compound, symmetry, case, experiment, functional, remark, result
In3Au2Cu, P3m1, -, -, DFT (PBE), doubtful: it includes the strain energy of another functional's geometry, E_form 0.04 eV per atom
GeSi5C5Sn, R3, -, -, PET-OMAD-S (machine-learned potential), -, Voigt–Reuss–Hill shear modulus 114.5 GPa; polycrystalline Young's modulus (Hill) 279.6 GPa; C11 335.0 GPa; C12 100.1 GPa; C13 71.28 GPa; C33 347.7 GPa
Hf2SiN4, I-42d, keeping the Ge2SiN4 lattice, -, HSE06@PBE, -, calculated min. direct gap 2.516 eV
Al2GaInN4, P-42m, "[110], [001] shear strain component = +4.5%", -, DFT (PBEsol), -, calculated band gap 1.83 eV
CsCl-type DyMg, -, -, a = 3.786 Å (diffraction), DFT (PBEsol), -, density 5.780 g/cm3; ⟨dNN⟩ 3.267 Å; cell length a 3.772 Å; mean bond length between the Dy site and its 8 nearest neighbours 3.267 Å
Te-I, -, "biaxial ε∥ = +3.6%, (0001) plane", unstrained Te (P3121): volume = 34.00 Å³/atom (diffraction), r²SCAN+D3(BJ), -, mean atomic volume 35.7 Å³/atom
Si7C, P-43m, -, -, r2SCAN meta-GGA, -, density 2.508 g/cm3; ⟨dNN⟩ 2.130 Å; cell length a 5.169 Å; mean bond length between the C site and its 4 nearest neighbours 2.015 Å
BiSnSbTe4, -, "2D sheet, under an in-plane biaxial strain of +1.5%", -, DFT (PBE), -, IP 5.19 eV
TiFe2O5, Cmc21, "ε_[100] = -1.5%, uniaxial", -, revPBE, -, net magnetization 0.00 Bohr magnetons per atom
InBNSb, P3m1, "biaxial ε∥ = +2.4%, (0001) plane", -, r2SCAN meta-GGA, -, cell length a 3.707 Å; c 6.088 Å; density 5.989 g/cm3; ⟨dNN⟩ 1.918 Å; shortest Sb–X distance (X in the first shell) 2.351 Å; longest Sb bond length in the first coordination shell 2.351 Å
Ta2Nb4C3N3, P3m1, -, -, vdW-DF, -, mean atomic volume 11.3 Å³/atom
Cd4CuAs3, P-6m2, -, -, SCAN, -, density of states within about 0.2 eV of the Fermi energy 0.303 states/eV per atom
CoNa2GeO4, Pmn21, "biaxial ε∥ = -2%, (100) plane", -, DFT (PBEsol), -, longest Ge bond length in the first coordination shell 1.788 Å; strain along the (100) plane normal 1.464 %
CoCO3, R-3c, "ε_[0001] = -1.5%, uniaxial", -, HSE06 hybrid DFT, -, net magnetization 0.00 Bohr magnetons per atom
Na6TaNbO16, C2, -, -, DFT-LDA, -, calculated band gap 2.42 eV
SnGeSeTe, Pmm2, "biaxial ε∥ = -0.75%, (001) plane", -, DFT (PBEsol), -, cell length a 4.122 Å; b 5.866 Å; c 4.481 Å; density 6.098 g/cm3; ⟨dNN⟩ 2.805 Å; shortest Te–X distance (X in the first shell) 2.963 Å
NbTaSc2O8, P2, P2 atomic arrangement with 50% mixed pairs, -, r2SCAN meta-GGA, -, cell length a 4.736 Å; b 5.754 Å; c 5.170 Å; density 5.796 g/cm3; ⟨dNN⟩ 1.995 Å
α-rhombohedral B, -, "ε_[1-100] = -1.5%, uniaxial", "unstrained B (phase not stated): band gap = 1.56 eV (indirect, extrapolated to 0 K, optical absorption)", PBE0@PBE, -, calculated band gap 2.44 eV
TiMnCl6, -, "2D sheet, under an in-plane biaxial strain of -2.4%", -, DFT (PBE), -, IP 6.16 eV
InN, P63/mmc, -, "InN (phase not stated): band gap = 0.7 eV (298 K, low doping, approximate)", HSE06 hybrid DFT, -, calculated band gap 0.00 eV
AgLiClBr, P4/mmm, "biaxial ε∥ = -2.4%, (100) plane", -, DFT (PBE), without LO-TO splitting, ω_max(Γ) 171 cm-1
ordered W0.25Mo0.75Te2, Imm2, "uniaxially strained by -2.25% along [100], zero transverse strain", -, rev-vdW-DF2, -, ⟨dNN⟩ 2.721 Å; shortest Mo–X distance (X in the first shell) 2.719 Å; longest Mo bond length in the first coordination shell 2.737 Å
MoTiNb2Ta2N6, P-6, -, -, DFT (PBEsol), -, E_form -1.30 eV per atom
Zn2MgO3, P3m1, P3m1 atomic arrangement with 17% mixed pairs, -, SevenNet-0+D3(BJ) (machine-learned potential), -, energy relative to the ordered P63mc structure 2.216 meV per atom
PbCa3O, Pm-3m, keeping the Ba3PbO lattice, -, DFT (PBEsol), -, bulk modulus B0 7 GPa
B19′ TiNi, -, -, -, r2SCAN meta-GGA, -, density of states within about 0.2 eV of the Fermi energy 0.488 states/eV per atom; mean Fermi velocity ⟨vF⟩ 2.646 10⁵ m/s
GaB2N2P, P3m1, -, -, GW (G0W0 from PBEsol), -, calculated band gap 1.68 eV
In6MoTa, P4/mmm, "biaxial ε∥ = +1%, (100) plane", -, SevenNet-l3i5 (machine-learned potential), -, strain energy 0.433 meV per atom; average of the two in-plane principal stresses (tension taken as positive) 0.300 GPa
Fe2PtCo, P2/m, -, -, WC, -, density of states within about 0.2 eV of the Fermi energy 1.026 states/eV per atom; mean Fermi velocity ⟨vF⟩ 2.697 10⁵ m/s; spin polarisation of the electronic states near the Fermi level -62.77 %; largest atomic spin magnetic moment 2.793 Bohr magnetons
ZnS, P63mc, "biaxial ε∥ = +1.6%, (11-20) plane", "unstrained ZnS (16-layer polytype, P63mc): a = 3.82, c = 50.08 Å (diffraction); unstrained ZnS (wurtzite 2H, P63mc): density = 4.09 g/cm³ (X-ray density)", DFT (PBEsol), -, cell length a 3.822 Å; c 50.30 Å; density 4.126 g/cm3; ⟨dNN⟩ 2.330 Å; shortest Zn–X distance (X in the first shell) 2.330 Å; longest Zn bond length in the first coordination shell 2.346 Å
ordered Zr0.5Ti0.5N, P4/mmm, -, -, PET-OMat-S (machine-learned potential), -, lowest q = 0 optical phonon frequency ν_opt (minus sign if imaginary) 216.4 cm-1
GaCu2YO4, P-3m1, -, -, DFT (PBEsol), -, E_form -1.81 eV per atom